## NaSc4N3 [R-3m]
r2SCAN results
Wulff-averaged surface energy: 0.93 J/m^2
Wulff area fraction of the main facet family: 53 %
flatness of the equilibrium crystal habit: 1.68
elongation of the crystal's equilibrium form: 1
formation energy ΔE_f for a 5 nm crystallite: -1.439 eV per atom

## Mg3Ni20B6 [#225], (111) surface plane
r2SCAN results
remark: on the MgNi6 side of (111), next to Mg and Ni
ΔE‡_diss(CO*, r²SCAN): 1.94 eV
r²SCAN transition state energy for dissociative chemisorption of CO: -0.31 eV
CO dissociated-state energy with the fragments next to each other (r2SCAN meta-GGA): -1.35 eV

## InSiSe3 [P-31m]
r²SCAN+rVV10 results
shear modulus of elasticity: 19 GPa
elastic modulus: 47 GPa

## WIr3Al3Si2 [#65]
r2SCAN results
cell volume per atom: 13.5 Å³ per atom

## EuAl4 [#139]
r2SCAN results
remark: the magnetic order is undecided
maximum local magnetic moment: 6.85 Bohr magnetons
saturation magnetization: 0.78 T
magnitude of the spin polarization at the Fermi level: 20 %
ferromagnetic stabilization energy relative to the lowest competing magnetic order: 7 meV per magnetic atom
measured: saturation moment per atom 1.4 μB (tetragonal BaAl4-type, single crystal, 1.8 K, magnetisation isotherms up to 7 T)

## Cs5Y6CuSe12 [#150]
r²SCAN+rVV10, with faces that a learned potential relaxed and DFT didn't results
5 nm particle formation energy from slabs optimized with a machine learning potential rather than DFT: -1.815 eV per atom

## Zr5As3O [#193]
r2SCAN results
magnetization M: 0.00 μB/atom

## Ag2GeTe2S [#36]
HSE06+D3 results
calculated minimum vertical gap between the valence and conduction bands: 1.09 eV
calculated E_g (with SOC): 0.80 eV
calculated density: 6.00 g/cm³
decomposition energy (negative if stable): 84 meV/atom

## Cs4Mg3GeI12 [#166], (11-23) surface plane
r²SCAN+rVV10 results
surface energy per unit area: 0.23 J/m^2

## Cu2ZnSiTeS3 [Cm], Ni on Cu's site
the study of a defect (r²SCAN, against HSE06's band edges) results
defect formation energy at mid-gap under the most favorable growth conditions: 1.09 eV

## KTi18Ga6C9O6 [#162]
r2SCAN results
shear modulus of elasticity: 62 GPa
elastic modulus: 156 GPa

## Ba4Sc2Nb10O17F2 [#139]
r2SCAN results
Wulff-averaged surface energy: 0.65 J/m^2
Wulff area fraction of the main facet family: 66 %
flatness of the equilibrium crystal habit: 4
elongation of the crystal's equilibrium form: 1
sphericity of the Wulff shape: 0.65
formation energy ΔE_f for a 5 nm crystallite: -2.752 eV per atom

## SrGaSbO [#160]
r²SCAN+rVV10 results
shear modulus of elasticity: 34 GPa
elastic modulus: 85 GPa

## OsGa2 [#70]
r2SCAN results
calculated density: 12.91 g/cm³
decomposition energy (negative if stable): 60 meV/atom
atomisation energy per atom: 4.80 eV per atom

## La2ScZrNi4 [#25]
r2SCAN results
ΔH_f: -0.32 eV per atom

## Mg3HgB6O13 [#36]
r2SCAN results
cell volume per atom: 9.4 Å³ per atom

## Ba2(PO4)I [#61]
r²SCAN+rVV10 results
magnetization M: 0.00 μB/atom

## ThRu2P2 [#62]
r2SCAN results
incompressibility: 184 GPa

## BaZn3(NH2)3ClF4 [#1]
r2SCAN results
shear modulus of elasticity: 9 GPa
elastic modulus: 25 GPa

## Ba2Ca13Pt6In3 [#12]
r2SCAN results
incompressibility: 39 GPa

## L12 TiAl3, (111) surface plane
r2SCAN results
vacuum work function: 4.42 eV

## CaPoO3 [#33]
r2SCAN results
magnetization M: 0.00 μB/atom

## wurtzite MgTe
HSE06 results
calculated minimum vertical gap between the valence and conduction bands: 3.32 eV
calculated E_g (with SOC): 3.03 eV
measured: band gap 3.49 eV (β, wurtzite, direct)

## KMn4Ir2As2 [#123]
r2SCAN results
magnetization M: 0.00 μB/atom

## MgNi2O4 [#10]
r²SCAN+U results
maximum local magnetic moment: 1.70 Bohr magnetons
saturation magnetization: 0.00 T
ferromagnetic stabilization energy relative to the lowest competing magnetic order: -5 meV per magnetic atom

## Cu2Te3 [#51]
r2SCAN results
calculated density: 6.76 g/cm³
decomposition energy (negative if stable): 86 meV/atom
atomisation energy per atom: 2.91 eV per atom
total density of states (TDOS) at E_F: 0.62 per eV per atom

## NaBaBi [#189], face: (0 0 1)
a learned potential, on slabs that it relaxed and DFT didn't results
⟨γ⟩_Wulff (MLIP-relaxed slabs, not DFT-relaxed): 0.57 J/m^2
percentage area of the dominant form in the equilibrium habit, from slabs optimised with a machine-learned interatomic potential and not DFT: 31 %
flatness of the Wulff construction from slabs optimized with a machine-learned interatomic potential and not with DFT: 1.08
elongation of the equilibrium crystal shape from slabs relaxed with a machine-learned potential rather than DFT: 1
ECS sphericity from MLFF-relaxed slabs without DFT relaxation: 0.97
area fraction of {001} facets in the Wulff shape (MLIP-relaxed slabs, no DFT relaxation): 0.00 %

## BiHf7Si7BO32 [P-42m]
HSE06 results
calculated E_g (with SOC): 2.82 eV

## V4Al2CN [#164]
r2SCAN results
incompressibility: 190 GPa

## Mg7MnGa8Al8O32 [#5]
HSE06 results
calculated band gap: 3.00 eV

## Cu3Mg2SbO6 [#12]
HSE06 results
cell volume per atom: 11.9 Å³ per atom

## BaFe8Sc15S32 [#166]
r2SCAN results
remark: the magnetic order is undecided
magnetization M: 0.00 μB/atom